Crystal & Symmetry & Method & V/N [Å^3/atom] & measured \\
\hline
Al11O15N & P1 & r²SCAN & 9.2 & - \\
MgAs2O4 & P42/mbc & r²SCAN & 14.0 & - \\
ordered GeTe0.25Se0.75 & R3m & r2SCAN+rVV10 & 24.4 & - \\
Bi6Ca5O8Cl12 & Immm & HSE06 & 21.8 & - \\
MgCdSn2P4 & I-4 & r2SCAN+rVV10 & 25.0 & - \\
Au4K3Cs12 & Im-3m & r²SCAN & 81.2 & - \\
M'-TaDyO4 & - & HSE06 & 12.2 & volume = 12.36 Å³/atom (diffraction) \\
Bi3MgO6 & R-3 & r2SCAN+rVV10 & 14.9 & - \\